DFT results

Calculations on CsKAgSb (space group P21/m) (-2.4% (001) biaxial strain) with BEEF-vdW yield a strain energy of 2.372 meV atom⁻¹ and an average of the two in-plane principal stresses (tension taken as positive) of -0.374 GPa.
Calculations on ordered Cs2S0.5Se0.5 (space group R-3m) with DFT-HSE06 yield a computed energy band gap of 2.72 eV.
With DFT-PBEsol, we obtain for Zr3Ir2PdAl3 (space group P-62m) an elastic stiffness constant C33 of 168.3 GPa, an elastic stiffness constant C44 of 98.83 GPa, a Poisson's ratio (Voigt–Reuss–Hill average) of 0.351, a polycrystalline P-wave velocity of 5.128 km/s, a transverse sound velocity vt of the polycrystalline aggregate of 2.458 km/s and a Debye temperature ΘD from the average sound velocity of 319.5 K.
Calculations on B2CSe (space group I-42d) (at 5 GPa) with DFT-PBEsol (remark: doubtful) yield a mean high-frequency relative permittivity of 8.813 and a static refractive index n(0) averaged over directions of 2.969.
Calculations on K3Bi3Te2SSe3 (space group Cm) with PET-OMat-S (machine-learned potential) yield a softest optical mode frequency at q = 0 (negative if unstable) of 41.67 1/cm.
With DFT-r2SCAN, we obtain for CrMn2Ni (space group Fm-3m) an electronic DOS in a window of about ±0.2 eV centered on the Fermi energy of 0.451 states/eV per atom, a mean Fermi speed of 2.048 10⁵ m/s, a near-EF spin polarization of 77.20 % and a largest single-site spin moment (m_max) of 3.907 Bohr magnetons.
With OFR2, we obtain for YAuIn (space group P-62m) (on the lattice of YPdIn) (remark: doubtful) an electronic DOS in a window of about ±0.2 eV centered on the Fermi energy of 0.309 states/eV per atom.
Calculations on delafossite AgAlO2 (space group R-3m) (under +4.5% shear between [0001] and [11-20]) with SG4 (remark: without LO-TO splitting) yield a maximum zone-center phonon frequency (no LO-TO splitting) of 691 1/cm. Measurements on unstrained AgAlO2 (3-layer polytype, R-3m) find a highest zone-centre phonon of 711 cm⁻¹ (powder, Raman).
Calculations on Nb5Ru (space group P4/mmm) with DFT-PBEsol (remark: without LO-TO splitting) yield a maximum zone-center phonon frequency (no LO-TO splitting) of 251 1/cm.
Calculations on Co2Pt3Cu (space group P4/mmm) with PBEsol+DMFT yield a largest long-lived d-shell local moment in the paramagnetic state of 1.462 Bohr magnetons, a maximum short-time (τ = 0) d-shell moment of 1.855 Bohr magnetons and a QP mass enhancement of 3.078.
With HISS, we obtain for Ir2ZnZr (space group I4/mmm) an electronic DOS in a window of about ±0.4 eV centered on the Fermi energy of 0.079 states/eV per atom.
Calculations on ordered Cd0.25Hg0.75O (space group Pm) (-2% (010) biaxial strain) with HSEsol+SOC yield a computed minimum direct band gap of 2.102 eV.